Ag3VTe4 [P-43m], +2% equibiaxial strain in (110) | HISS | lowest optical phonon frequency at Γ (imaginary shown as negative): 34.86 1/cm
Ti2Zn2NiCuAl2 [P-4m2] | SevenNet-l3i5 (machine-learned potential) | lowest optical phonon frequency at Γ (imaginary shown as negative): 22.70 1/cm
Ruddlesden-Popper Sr2TiO4 [I4/mmm] | DFT (PBEsol) | lowest optical phonon frequency at Γ (imaginary shown as negative): 113.7 1/cm | average κL at 300 K: 5.553 W/m·K | lattice thermal conductivity κ⊥ (normal to c) at 300 K: 6.004 W/m·K | κph ∥ c at 300 K: 4.651 W/m·K | isotopically pure lattice thermal conductivity κ_pure at 300 K, averaged over x, y and z: 5.572 W/m·K; vs measured: Sr2TiO4 (I4/mmm): thermal conductivity 2.9 W/(m K) (film, 200 nm, along c, 295 K, time-domain thermoreflectance)
AlSiCN [P3m1] | r2SCAN meta-GGA | lowest optical phonon frequency at Γ (imaginary shown as negative): 257.7 1/cm | average κL at 300 K: 299.3 W/m·K | lattice thermal conductivity κ⊥ (normal to c) at 300 K: 331.4 W/m·K | κph ∥ c at 300 K: 235.0 W/m·K | isotopically pure lattice thermal conductivity κ_pure at 300 K, averaged over x, y and z: 308.7 W/m·K
Li2MgSnTe4 [P2/m] | PET-OMat-S (machine-learned potential) | lowest optical phonon frequency at Γ (imaginary shown as negative): 33.99 1/cm
InFeB2O6 [R-3] | DFT (PBEsol) (remark: not the ground state) | lowest optical phonon frequency at Γ (imaginary shown as negative): 169.7 1/cm
Sc2NiAl [Pmm2] | HSE06 hybrid DFT | lowest optical phonon frequency at Γ (imaginary shown as negative): 80.87 1/cm
V2SiO5 [I41/amd], -4.5% uniaxial deformation along [001], cell otherwise fixed | MACE-MPA-0 (machine-learned potential) | lowest optical phonon frequency at Γ (imaginary shown as negative): 75.32 1/cm
TaRuGe [P-6m2] | DFT (PBEsol) | lowest optical phonon frequency at Γ (imaginary shown as negative): 116.4 1/cm | e-ph resistivity at 300 K (I ∥ ab): 29.43 μΩ-cm | c-axis resistivity due to electron-phonon scattering at 300 K: 19.49 μΩ-cm | electron-phonon coupling parameter: 0.648 | average distance an electron travels between collisions at 300 K: 4.527 nm
Ag2O3 [Fdd2], -2% equibiaxial strain in (100) | HSE06 hybrid DFT | lowest optical phonon frequency at Γ (imaginary shown as negative): 116.8 1/cm
Li2GeSe2Te [Imm2] | r2SCAN meta-GGA | lowest optical phonon frequency at Γ (imaginary shown as negative): 57.77 1/cm | mean clamped-ion dielectric constant: 5.806 | zero-frequency electronic refractive index (directional average): 2.410
NiAs-type TiS, +3% shear deformation between [11-20] and [1-100] | PET-OMat-S (machine-learned potential) | lowest optical phonon frequency at Γ (imaginary shown as negative): 223.5 1/cm
NbHfAl [Imma] | r2SCAN meta-GGA | lowest optical phonon frequency at Γ (imaginary shown as negative): -67.12 1/cm
Al3P2As [Imm2] | DFT (PBEsol) | lowest optical phonon frequency at Γ (imaginary shown as negative): 106.1 1/cm | mean clamped-ion dielectric constant: 8.758 | zero-frequency electronic refractive index (directional average): 2.959
RuPt5 [C2/m] | HSE06 hybrid DFT | lowest optical phonon frequency at Γ (imaginary shown as negative): 80.92 1/cm
TiNbGaAl [Pmmm], +1% equibiaxial strain in (100) | HSE06 hybrid DFT | lowest optical phonon frequency at Γ (imaginary shown as negative): 172.1 1/cm
NbW4Mo [C2/m], at p = 2 GPa | r2SCAN meta-GGA | lowest optical phonon frequency at Γ (imaginary shown as negative): 150.4 1/cm
wurtzite InN, +1.5% shear deformation between [1-100] and [0001] | PET-OMAD-S (machine-learned potential) | lowest optical phonon frequency at Γ (imaginary shown as negative): 79.31 1/cm
Au4Al3 [I4/mmm], +3.6% shear strain between [110] and [001] | SevenNet-0 (machine-learned potential) | lowest optical phonon frequency at Γ (imaginary shown as negative): 11.19 1/cm
Al3NP2 [C222] | PET-OMAD-S+D3(BJ) (machine-learned potential) | lowest optical phonon frequency at Γ (imaginary shown as negative): 118.0 1/cm | average κL at 300 K: 34.88 W/m·K | isotopically pure lattice thermal conductivity κ_pure at 300 K, averaged over x, y and z: 34.89 W/m·K
L12 MnNi3 [Pm-3m], -1% uniaxial strain along [110] | MEAM (force field) | lowest optical phonon frequency at Γ (imaginary shown as negative): 212.0 1/cm
V4C3 [Cmmm] | GFN1-xTB (tight binding) | lowest optical phonon frequency at Γ (imaginary shown as negative): 150.2 1/cm
ordered In0.5Al0.5P0.5Sb0.5 [R3m] | DFT (PBEsol) (remark: doubtful: differences from other cells or methods may come from unequal k-meshes, smearings or other settings) | lowest optical phonon frequency at Γ (imaginary shown as negative): 30.11 1/cm
GaB2P3 [P3m1] | PET-MAD-S 1.6 (machine-learned potential) | lowest optical phonon frequency at Γ (imaginary shown as negative): 112.8 1/cm
Au2HgSnSSe3 [Cm] | DFT (PBEsol) | lowest optical phonon frequency at Γ (imaginary shown as negative): -33.72 1/cm
Ti6PdPt [Pm-3] | PET-OMat-S (machine-learned potential) | lowest optical phonon frequency at Γ (imaginary shown as negative): 121.7 1/cm
PdIn [Pm-3m], +2% equibiaxial strain in (111) | HSE06 hybrid DFT | lowest optical phonon frequency at Γ (imaginary shown as negative): 117.9 1/cm
CrB-type NiB | BEEF-vdW | lowest optical phonon frequency at Γ (imaginary shown as negative): 203.1 1/cm
ordered Mg0.75Hg0.25Se [Cmmm] | r2SCAN meta-GGA | lowest optical phonon frequency at Γ (imaginary shown as negative): -66.90 1/cm
Ga2B2N3Sb [R3m] | DFT (PBEsol) | lowest optical phonon frequency at Γ (imaginary shown as negative): -87.57 1/cm
Ga2Al3O8 [C2/m], (010) plane strained biaxially by +2%, remaining dimensions unchanged | SevenNet-0 (machine-learned potential) | lowest optical phonon frequency at Γ (imaginary shown as negative): 139.5 1/cm
TiAl [P4/mmm], in the unit cell of MnAl | MACE-MPA-0 (machine-learned potential) | lowest optical phonon frequency at Γ (imaginary shown as negative): 404.2 1/cm